[GGA-PBEsol] fluorite CaF2, biaxial ε∥ = +2%, (110) plane: calculated lowest direct band-gap energy E_dir = 7.301 eV [expt.: unstrained CaF2 (fluorite, Fm-3m): smallest direct gap = 11.7 eV (single crystal, Γ15-Γ1 interband transition, above exciton peak, reflection spectra)]
[DD-r²SCANH] tetragonal Cs2SCl4IBr (space group No. 107): calculated lowest direct band-gap energy E_dir = 3.570 eV
[HSE] MgGa2S2Te2 (space group C2): calculated lowest direct band-gap energy E_dir = 2.416 eV, isotropic shear modulus μ (Hill approximation) = 19.95 GPa, VRH-averaged elastic modulus E = 50.38 GPa, Poisson's ratio (Voigt–Reuss–Hill average) = 0.262, vL (polycrystal) = 3.846 km/s, S-wave velocity of the polycrystalline material = 2.183 km/s
[HSE] BeO (space group Pm-3n): calculated lowest direct band-gap energy E_dir = 7.015 eV [expt.: BeO (P63mc): band gap = 10.6 eV]
[GLLB-SC] trigonal PbCdSSe (space group No. 156): calculated lowest direct band-gap energy E_dir = 2.494 eV
[GGA-PBEsol] VIrGe (space group F-43m): calculated lowest direct band-gap energy E_dir = 1.031 eV
[HSE] cubic RbVCl6 (space group No. 216), lattice fixed to that of KVCl6: calculated lowest direct band-gap energy E_dir = 2.018 eV
[HSE06+D3(BJ)] HfZrS4 (space group P-3m1), +1.5% biaxial strain in the (0001) plane: calculated lowest direct band-gap energy E_dir = 2.302 eV
[GW (G0W0@HSE06)] tetragonal SrO (space group No. 136), lattice fixed to that of BaO: calculated lowest direct band-gap energy E_dir = 3.895 eV [expt.: SrO (Fm-3m): smallest direct gap = 5.79 eV (at X, at an unstated temperature, by optical measurements, on a single crystal)]
[r²SCAN+D3(BJ)-ATM] monoclinic ordered Hg0.25Zn0.75S (space group No. 8), at 0.5 GPa: calculated lowest direct band-gap energy E_dir = 1.671 eV
[HSE] orthorhombic Cd3S2Se (space group No. 36): calculated lowest direct band-gap energy E_dir = 1.951 eV
[HSE] trigonal Ba2SH2 (space group No. 164): calculated lowest direct band-gap energy E_dir = 3.491 eV
[HSE] rhombohedral NaBiS2 (space group No. 166): calculated lowest direct band-gap energy E_dir = 2.400 eV [expt.: NaBiS2 (alloy, Fm-3m): band gap = 1.4 eV (nanostructure, optical absorption)]
[HSE] InAl3Sb4 (space group P3m1): calculated lowest direct band-gap energy E_dir = 1.181 eV
[DSH] trigonal Ba2SrHf3O9 (space group No. 164): calculated lowest direct band-gap energy E_dir = 6.627 eV
[GW (G0W0@r²SCAN)] monoclinic ordered Mg0.5Cd0.5Te0.5S0.5 (space group No. 6): calculated lowest direct band-gap energy E_dir = 2.253 eV